* La4CuIn3 in Pmm2, +1% uniaxial strain along [010]: LDA+SOC DOS near E_F (about ±0.2 eV) 1.045 states/eV per atom
* Pd2PtAu in P4/mmm, on the lattice of Pd2CoAu: WC DOS near E_F (about ±0.2 eV) 1.419 states/eV per atom, mean carrier speed at the Fermi energy 3.030 10⁵ m/s
* ZrNbC in R3m: PBEsol DOS near E_F (about ±0.2 eV) 0.670 states/eV per atom, mean carrier speed at the Fermi energy 3.810 10⁵ m/s, Hill-averaged shear modulus G_H 43.00 GPa, Hill Young's modulus E_H 119.0 GPa, stiffness matrix element C11 303.3 GPa, stiffness matrix element C12 115.7 GPa
* HfSiS4 in I41/amd: r2SCAN lattice constant a 8.245 Å, lattice parameter c 7.368 Å, ρ_calc 4.440 g/cc, mean nearest-neighbor separation 2.204 Å, mean bond length at the Hf site for 8-fold coordination 2.651 Å
* Nb2Pb in I4/mmm: r2SCAN calculated E_g 0.00 eV
* Fe4Ga3 in I4/mmm: PBEsol wavenumber of the lowest-lying optical phonon at the Brillouin zone centre (negative if imaginary) 108.9 cm-1
* orthorhombic copper metagermanate, +1% biaxial strain in the (001) plane, other dimensions held: HSE06+D3(BJ) (remark: not the ground state) calculated E_g 3.39 eV [observed: unstrained CuGeO3 (Pmma): optical gap = 3.5 eV (roughly, at an unstated temperature, from the absorption edge)]
* MgZnS2 in I41/amd: DD-r2SCANH calculated E_g 2.27 eV
* MgZn2Al3 in P2/m: vdW-DF2 DOS near E_F (about ±0.4 eV) 0.372 states/eV per atom
* Mg4S2SeTe in Cm: PBEsol (remark: doubtful) hole effective mass (harmonic mean over directions) 0.428 mₑ
* CdHgZn2Te4 in I-4: PBEsol E_f -0.33 eV/atom
* ScGa5N6 in Cm: PET-OMAD-S (machine-learned potential) transverse wave speed c_T in a polycrystalline solid 3.768 km s⁻¹, Θ_D (elastic) 549.7 K
* Mo2AlSb3 in P-4m2: PBEsol direction-averaged ρλ 22.16 10⁻¹⁶ Ω m², bulk resistivity × MFP, basal plane 19.18 10⁻¹⁶ Ω m², (ρλ)_c 32.13 10⁻¹⁶ Ω m²
* ZrPt3Si2 in P6/mmm: HISS volume 15.9 A^3/atom
* Pd4SnBi in F-43m: HISS calculated E_g 0.00 eV
* bismuth orthoniobate in C2/c, +2% biaxial strain in the (001) plane, other dimensions held: MACE-MPA-0 (machine-learned potential) (remark: without LO-TO splitting) top zone-centre optical mode 698 cm-1 [observed: unstrained BiNbO4 (Pnna): highest zone-centre phonon = 894 cm⁻¹ (powder, Raman scattering at room temperature)]